When KNiF3 (Pm-3m) is measured, a = 4.012 Å (cubic perovskite, X-ray diffraction) and the density is 3.986 g/cm³ (cubic perovskite, 298 K, X-ray density). perovskite KNiF3 (Pm-3m) was studied in DFT-PBEsol, where its lattice parameter a equals 3.979 angstrom, its ρ_calc equals 4.080 g/cm^3 and its mean distance to the closest neighbouring atom equals 2.154 angstrom. When unstrained Ag (Fm-3m) is measured, the density is 10.5 g/cm³ (pure). When unstrained Ag (P63/mmc) is measured, a = 2.93, c = 4.79 Å (diffraction). Within DFT (LDA), hcp Ag (P63/mmc) (under biaxial strain of -1% in the (0001) plane) is found to have a lattice parameter a of 2.806 angstrom, a c-axis lattice parameter of 4.668 angstrom, a ρ_calc of 11.26 g/cm^3, a mean distance to the closest neighbouring atom of 2.806 angstrom, a d_min(Ag–first shell) of 2.806 angstrom and a maximum distance from Ag to its first-shell neighbors of 2.841 angstrom. Within DFT-PBE, YSc2In3N6 (Cm) is found to have a lattice parameter a of 17.02 angstrom, a unit-cell parameter b of 3.328 angstrom, a c-axis lattice parameter of 5.761 angstrom, a ρ_calc of 6.553 g/cm^3, a mean distance to the closest neighbouring atom of 2.299 angstrom and an angle β between the conventional lattice vectors a and c of 109.4 degrees. monoclinic Pt3Pd4NiSi8 (Pm) (pressurized to 3 GPa) was studied in DFT (LDA), where its lattice parameter a equals 5.465 angstrom, its unit-cell parameter b equals 3.466 angstrom, its c-axis lattice parameter equals 11.79 angstrom, its ρ_calc equals 9.624 g/cm^3, its mean distance to the closest neighbouring atom equals 2.378 angstrom and its d_min(Ni–first shell) equals 2.313 angstrom. Within DFT-PBE, tetragonal Sr3Mn6Si2 (I-42m) is found to have a lattice parameter a of 9.445 angstrom and a c-axis lattice parameter of 9.615 angstrom. LiMg7 (P-6m2) (-0.5% biaxial strain in the (0001) plane) was studied in DFT-PBEsol, where its lattice parameter a equals 6.310 angstrom, its c-axis lattice parameter equals 5.071 angstrom, its ρ_calc equals 1.682 g/cm^3, its mean distance to the closest neighbouring atom equals 3.116 angstrom, its d_min(Li–first shell) equals 3.109 angstrom and its maximum distance from Li to its first-shell neighbors equals 3.155 angstrom. Within DFT-PBE, orthorhombic Ni2InSb (Pmn21) (-1% uniaxial strain parallel to [100]) is found to have a lattice parameter a of 3.761 angstrom, a unit-cell parameter b of 6.055 angstrom, a c-axis lattice parameter of 6.026 angstrom, a ρ_calc of 8.567 g/cm^3, a mean distance to the closest neighbouring atom of 2.562 angstrom and a d_min(Sb–first shell) of 2.493 angstrom. CsAsI4 (Cmmm) was studied in DFT-r2SCAN, where its lattice parameter a equals 11.70 angstrom, its unit-cell parameter b equals 11.80 angstrom, its c-axis lattice parameter equals 4.379 angstrom, its ρ_calc equals 3.932 g/cm^3 and its mean distance to the closest neighbouring atom equals 3.017 angstrom. Within PBE+U, NiBF5 (P4/n) is found to have a lattice parameter a of 6.415 angstrom and a c-axis lattice parameter of 3.899 angstrom. rhombohedral GaAl6N7 (R3m) (under biaxial strain of -3% in the (0001) plane) was studied in DFT-PBEsol, where its lattice parameter a equals 3.014 angstrom, its c-axis lattice parameter equals 53.91 angstrom, its ρ_calc equals 3.871 g/cm^3, its mean distance to the closest neighbouring atom equals 1.866 angstrom, its d_min(Ga–first shell) equals 1.892 angstrom and its maximum distance from Ga to its first-shell neighbors equals 1.940 angstrom. In experiments on NbB2 (AlB2 type, P6/mmm) at ambient pressure, a = 3.086, c = 3.318 Å. In experiments on NbB2 (hexagonal, P6/mmm) at ambient pressure, the density is 6.8 g/cm³ (298 K). AlB2-type NbB2 (P6/mmm) (at 5 GPa) was studied in DFT-PBE, where its lattice parameter a equals 3.093 angstrom, its c-axis lattice parameter equals 3.301 angstrom, its ρ_calc equals 6.954 g/cm^3, its mean distance to the closest neighbouring atom equals 2.001 angstrom, its d_min(Nb–first shell) equals 2.432 angstrom and its maximum distance from Nb to its first-shell neighbors equals 2.432 angstrom. Within PBE+U, monoclinic Ba2Mn6O13 (C2/m) is found to have a lattice parameter a of 15.05 angstrom, a unit-cell parameter b of 4.030 angstrom, a c-axis lattice parameter of 8.892 angstrom and an angle β between the conventional lattice vectors a and c of 98.60 degrees. Within DFT-PBE, rhombohedral ordered PbZr0.6Ti0.4O3 (R3m) (under biaxial strain of -1.2% in the (0001) plane) is found to have a lattice parameter a of 5.742 angstrom, a c-axis lattice parameter of 36.62 angstrom, a ρ_calc of 7.839 g/cm^3, a mean distance to the closest neighbouring atom of 2.073 angstrom, a d_min(O–first shell) of 1.874 angstrom and a maximum distance from O to its first-shell neighbors of 2.470 angstrom. tetragonal Mn3Pt (P-4m2) was studied in DFT-PBEsol, where its lattice parameter a equals 3.660 angstrom, its c-axis lattice parameter equals 3.762 angstrom, its ρ_calc equals 11.86 g/cm^3, its mean distance to the closest neighbouring atom equals 2.572 angstrom, its d_min(Mn–first shell) equals 2.572 angstrom and its maximum distance from Mn to its first-shell neighbors equals 2.677 angstrom. trigonal Lu2Ge2O5 (P-3m1) was studied in rev-vdW-DF2, where its lattice parameter a equals 3.386 angstrom, its c-axis lattice parameter equals 12.76 angstrom, its ρ_calc equals 7.544 g/cm^3 and its mean distance to the closest neighbouring atom equals 2.262 angstrom. tetragonal LaCo4Ni6Ge2 (P4/nmm) was studied in DFT-PBE, where its lattice parameter a equals 8.467 angstrom and its c-axis lattice parameter equals 4.719 angstrom. trigonal InGaAlSb3 (P3m1) was studied in DFT-PBEsol, where its lattice parameter a equals 4.435 angstrom, its c-axis lattice parameter equals 10.86 angstrom, its ρ_calc equals 5.178 g/cm^3 and its mean distance to the closest neighbouring atom equals 2.683 angstrom. Within DFT-PBEsol, Sn5C4Ge (R3m) is found to have a lattice parameter a of 3.523 angstrom, a c-axis lattice parameter of 50.56 angstrom, a ρ_calc of 6.548 g/cm^3, a mean distance to the closest neighbouring atom of 2.233 angstrom, a d_min(Sn–first shell) of 2.159 angstrom and a maximum distance from Sn to its first-shell neighbors of 2.237 angstrom. Cr4Ga13Si4 (F-43m) was studied in DFT-PBE, where its lattice parameter a equals 11.01 angstrom. Within DFT-PBE, orthorhombic Li4MoFe3P4 (Amm2) (under biaxial strain of -2% in the (100) plane) is found to have a lattice parameter a of 3.731 angstrom, a unit-cell parameter b of 7.349 angstrom, a c-axis lattice parameter of 12.03 angstrom, a ρ_calc of 4.180 g/cm^3, a mean distance to the closest neighbouring atom of 2.350 angstrom and a d_min(P–first shell) of 2.216 angstrom. Within DFT-PBEsol, TiMoSi4 (Amm2) (-1.2% biaxial strain in the (100) plane) is found to have a lattice parameter a of 3.628 angstrom, a unit-cell parameter b of 3.417 angstrom, a c-axis lattice parameter of 13.32 angstrom, a ρ_calc of 5.150 g/cm^3, a mean distance to the closest neighbouring atom of 2.495 angstrom and a d_min(Mo–first shell) of 2.579 angstrom. As measured, unstrained SiC (6H, P63mc) has a = 3.081, c = 15.092 Å. As measured, unstrained SiC (α (6H), P63mc) has a density of 3.2 g/cm³. Within DFT-PBE, moissanite-6H (SiC) (-0.5% uniaxial strain parallel to [11-20]) is found to have a lattice parameter a of 3.093 angstrom, a c-axis lattice parameter of 15.19 angstrom, a ρ_calc of 3.183 g/cm^3, a mean distance to the closest neighbouring atom of 1.891 angstrom, a d_min(Si–first shell) of 1.890 angstrom and a maximum distance from Si to its first-shell neighbors of 1.903 angstrom. Within DFT-PBEsol, orthorhombic BAl3As4 (Amm2) is found to have a lattice parameter a of 3.846 angstrom, a unit-cell parameter b of 7.748 angstrom, a c-axis lattice parameter of 11.01 angstrom, a ρ_calc of 3.962 g/cm^3, a mean distance to the closest neighbouring atom of 2.276 angstrom and a d_min(B–first shell) of 2.143 angstrom. hexagonal Na5LiSe6 (P-62m) (pressurized to 1.5 GPa) was studied in DFT-PBEsol, where its lattice parameter a equals 7.698 angstrom, its c-axis lattice parameter equals 5.397 angstrom, its ρ_calc equals 3.571 g/cm^3, its mean distance to the closest neighbouring atom equals 2.682 angstrom, its d_min(Se–first shell) equals 2.469 angstrom and its maximum distance from Se to its first-shell neighbors equals 2.994 angstrom. Within DFT-PBEsol, tetragonal RuCo2Ni2Si10 (I4mm) is found to have a lattice parameter a of 3.784 angstrom, a c-axis lattice parameter of 27.44 angstrom, a ρ_calc of 5.218 g/cm^3, a mean distance to the closest neighbouring atom of 2.309 angstrom, a d_min(Ni–first shell) of 2.296 angstrom and a maximum distance from Ni to its first-shell neighbors of 2.356 angstrom. Within DFT-PBE, tetragonal NaLi2CuTiSe4 (P-42m) (pressurized to 2 GPa) is found to have a lattice parameter a of 6.140 angstrom, a c-axis lattice parameter of 5.646 angstrom, a ρ_calc of 3.622 g/cm^3, a mean distance to the closest neighbouring atom of 2.477 angstrom, a d_min(Li–first shell) of 2.566 angstrom and a maximum distance from Li to its first-shell neighbors of 2.566 angstrom. orthorhombic ordered InP0.25Sb0.75 (Pmm2) was studied in DFT-r2SCAN, where its lattice parameter a equals 4.517 angstrom, its unit-cell parameter b equals 9.056 angstrom, its c-axis lattice parameter equals 6.383 angstrom, its ρ_calc equals 5.441 g/cm^3 and its mean distance to the closest neighbouring atom equals 2.705 angstrom. Within DFT-r2SCAN, Ta6NbC7 (Immm) (+2% biaxial strain in the (010) plane) is found to have a lattice parameter a of 3.217 angstrom, a unit-cell parameter b of 4.442 angstrom, a c-axis lattice parameter of 22.54 angstrom, a ρ_calc of 13.02 g/cm^3, a mean distance to the closest neighbouring atom of 2.221 angstrom and a d_min(Ta–first shell) of 2.221 angstrom. As measured, Ru (P63/mmc) has a = 2.706, c = 4.282 Å (polycrystal, X-ray diffraction) and a density of 12.36 g/cm³ (298 K, X-ray). Within DFT-PBE, hcp Ru is found to have a lattice parameter a of 2.721 angstrom, a c-axis lattice parameter of 4.298 angstrom, a ρ_calc of 12.18 g/cm^3 and a mean distance to the closest neighbouring atom of 2.662 angstrom. Within DFT-PBE, La2YTi3O9 (P-3m1) (at 4 GPa) is found to have a lattice parameter a of 5.529 angstrom, a c-axis lattice parameter of 6.750 angstrom, a ρ_calc of 6.080 g/cm^3, a mean distance to the closest neighbouring atom of 2.104 angstrom, a d_min(Ti–first shell) of 1.951 angstrom and a maximum distance from Ti to its first-shell neighbors of 1.955 angstrom. Within DFT-r2SCAN, hexagonal AgCu2Sn (P-6m2) (under biaxial strain of +0.8% in the (0001) plane) is found to have a lattice parameter a of 4.150 angstrom, a c-axis lattice parameter of 4.810 angstrom, a ρ_calc of 8.186 g/cm^3, a mean distance to the closest neighbouring atom of 2.541 angstrom, a d_min(Cu–first shell) of 2.400 angstrom and a maximum distance from Cu to its first-shell neighbors of 2.682 angstrom. Within PBE+U, monoclinic Gd2Ga2Ge5 (C2/m) is found to have a lattice parameter a of 8.351 angstrom, a unit-cell parameter b of 8.614 angstrom, a c-axis lattice parameter of 10.74 angstrom and an angle β between the conventional lattice vectors a and c of 101.6 degrees.